[DFT (PBEsol)] orthorhombic BaSi6N8O in Imm2, No. 44, at 3 GPa: low-frequency dielectric constant = 13.7
[r²SCAN+D4] tetragonal Be2CdZn2Te5 in I-4m2, No. 119: low-frequency dielectric constant = 9.7
[DFT (PBEsol)] trigonal CsLiPtF6 in P312, No. 149, on the lattice of RbLiPtF6: low-frequency dielectric constant = 5.0
[DFT (PBEsol)] M-type LuTaO4 in C2/c, -2.4% biaxial strain in the (001) plane, other dimensions held: low-frequency dielectric constant = 18.5; vs lab value: unstrained LuTaO4 (M'-type fergusonite, P2/a, P2/c): static permittivity = 16.2 (ceramic, 300 K, infrared reflectivity fit)
[DFT (PBEsol)] ZrPd2O6 in P-31m, +0.5% uniaxial strain along [1-100] (remark: doubtful): low-frequency dielectric constant = 23.2
[DFT (PBEsol)] tetragonal RbNaZn2P2 in P4mm, No. 99 (remark: doubtful): low-frequency dielectric constant = 16.1
[r2SCAN meta-GGA] CsRbGa2O4 in I-4: low-frequency dielectric constant = 10.1
[DFT (PBEsol)] tetragonal Mg2CdZnO4 in P-4m2, No. 115, -0.5% uniaxial strain along [001]: low-frequency dielectric constant = 8.1
[DFT (PBEsol)] triclinic MgCdGe2P3As in P1, No. 1 (remark: doubtful): low-frequency dielectric constant = 14.1
[DFT (PBEsol)] Fr2AgScBr2Cl4 in I4/mmm: low-frequency dielectric constant = 11.0
[DFT (PBEsol)] cubic Sr6ZrO8 in Fm-3m, No. 225, +3% uniaxial strain along [111]: low-frequency dielectric constant = 16.2
[DFT (PBEsol)] rhombohedral SrIn2SnO6 in R3, No. 146, on the lattice of CaIn2SnO6: low-frequency dielectric constant = 11.5
[DFT (PBEsol)] rhombohedral CsKBrI in R3m, No. 160: low-frequency dielectric constant = 5.7
[r2SCAN meta-GGA] monoclinic LuInO3 in P2_1/m, No. 11: low-frequency dielectric constant = 9.3
[r2SCAN meta-GGA] rhombohedral K3AuC4N4 in R3c, No. 161: low-frequency dielectric constant = 6.0
[r2SCAN meta-GGA] monoclinic KAgAu2Se2 in C2/m, No. 12: low-frequency dielectric constant = 11.2